DFT results

PBE+D3(BJ) run on zincblende AlSb finished: Poisson's ratio (Hill average) = 0.260, Vickers hardness (empirical estimate) = 4.626 GPa, longitudinal speed of sound in a polycrystal = 4.731 km/s, transverse speed of sound in a polycrystal = 2.696 km/s, elastic Debye temperature = 289.4 K; vs experiment: Poisson's ratio = 0.268 (isotropic average of measured elastic constants), Knoop hardness = 4 GPa, longitudinal speed of sound = 4.85 km/s (298 K), transverse speed of sound = 2.84 km/s, Debye temperature = 295.4 K (zincblende, from elastic constants, referred to 0 K)
DFT (PBEsol) run on vacancy-ordered double perovskite Cs2PtCl6 in Fm-3m finished: Poisson's ratio (Hill average) = 0.259, longitudinal speed of sound in a polycrystal = 2.239 km/s, transverse speed of sound in a polycrystal = 1.277 km/s, elastic Debye temperature = 137.1 K
DFT-LDA run on β-NiAl finished: Poisson's ratio (Hill average) = 0.303, longitudinal speed of sound in a polycrystal = 6.814 km/s, transverse speed of sound in a polycrystal = 3.624 km/s, elastic Debye temperature = 536.2 K; vs experiment: Poisson's ratio = 0.313 (polycrystal, 295 K)
PBEsol+D3(BJ) run on ordered Cd0.75Zn0.25S in P-43m, in the Cd3ZnSe4 lattice finished: Poisson's ratio (Hill average) = 0.246, longitudinal speed of sound in a polycrystal = 3.927 km/s, transverse speed of sound in a polycrystal = 2.278 km/s, elastic Debye temperature = 254.5 K
DFT (PBEsol) run on cubic PbZrO3 finished: Poisson's ratio (Hill average) = 0.291, longitudinal speed of sound in a polycrystal = 5.880 km/s, transverse speed of sound in a polycrystal = 3.189 km/s, elastic Debye temperature = 437.3 K
DFT (PBE) run on cubic BaSnO3 in Pm-3m finished: Poisson's ratio (Hill average) = 0.205, longitudinal speed of sound in a polycrystal = 5.912 km/s, transverse speed of sound in a polycrystal = 3.600 km/s, elastic Debye temperature = 479.5 K; vs experiment: Poisson's ratio = 0.221 (polycrystal, 95% dense, ultrasonic pulse-echo), longitudinal speed of sound = 6150 m/s (cubic, single crystal, 298 K), transverse speed of sound = 3333 m/s (cubic, single crystal, 298 K), Debye temperature = 522 K (cubic, ceramic, from elastic constants)
DFT (PBEsol) run on L12 Pt3Ag in Pm-3m finished: Poisson's ratio (Hill average) = 0.359, longitudinal speed of sound in a polycrystal = 4.259 km/s, transverse speed of sound in a polycrystal = 1.995 km/s, elastic Debye temperature = 269.6 K
vdW-DF-cx run on GeSnO3 in Pm-3m, on the lattice of GeTiO3 finished: Poisson's ratio (Hill average) = 0.340, longitudinal speed of sound in a polycrystal = 7.826 km/s, transverse speed of sound in a polycrystal = 3.851 km/s, elastic Debye temperature = 571.8 K
DFT-LDA run on Cs3Bi in Fm-3m, at a pressure of 2 GPa finished: Poisson's ratio (Hill average) = 0.337
DFT (PBE) run on WMo2 in Fmmm finished: Poisson's ratio (Hill average) = 0.299, longitudinal speed of sound in a polycrystal = 5.833 km/s, transverse speed of sound in a polycrystal = 3.123 km/s, elastic Debye temperature = 412.6 K
DFT (PBE) run on cubic GaP finished: Poisson's ratio (Hill average) = 0.242, Vickers hardness (empirical estimate) = 7.411 GPa, longitudinal speed of sound in a polycrystal = 6.066 km/s, transverse speed of sound in a polycrystal = 3.536 km/s, elastic Debye temperature = 421.3 K; vs experiment: Poisson's ratio = 0.31 (single crystal), Knoop hardness = 8.24 GPa, longitudinal speed of sound = 6.32 km/s (298 K), transverse speed of sound = 3.75 km/s, Debye temperature = 446 K (300 K)
r2SCAN meta-GGA run on zinc-blende InP in F-43m finished: Poisson's ratio (Hill average) = 0.284, Vickers hardness (empirical estimate) = 5.226 GPa, longitudinal speed of sound in a polycrystal = 4.938 km/s, transverse speed of sound in a polycrystal = 2.711 km/s, elastic Debye temperature = 304.9 K; vs experiment: Poisson's ratio = 0.36, Knoop hardness = 535 kgf/mm² (zincblende, 300 K), longitudinal speed of sound = 5.13 km/s (zincblende, 300 K), transverse speed of sound = 3.1 km/s (zincblende, 300 K), Debye temperature = 425 K (quoted as acoustic-phonon Debye temperature, approximate)